Calculated properties

According to r2SCAN, tetragonal Zr4NbGa3 (I4/mmm, #139) has an a of 4.723 Å, a unit-cell parameter c of 13.73 Å, a density of 7.234 g/cc and a nearest-neighbor distance averaged over all atoms of 2.872 Å.

At the rVV10 level, Sb2AsS2 (C2/m) (+0.75% biaxial strain in the (001) plane) shows a cell volume per atom of 25.9 A^3/atom. Experimentally, unstrained Sb2AsS2 (C2/m) has a volume of 24.04 Å³/atom (diffraction).

According to SG4, monoclinic Ga4TiO8 (C2/m, #12) (+4.5% shear strain between [001] and [010]) has a strain energy of 5.486 meV/atom and a shearing stress (τ) of 3.457 GPa.

At the PBEsol+DMFT level, tetragonal molybdenum iron boride (Mo2FeB2) (P4/mbm, #127) (+2.4% biaxial strain in the (110) plane, other dimensions held) shows a largest long-lived d-shell local moment in the paramagnetic state of 1.736 μ_B and a largest instantaneous d-shell magnetic moment of 2.280 μ_B.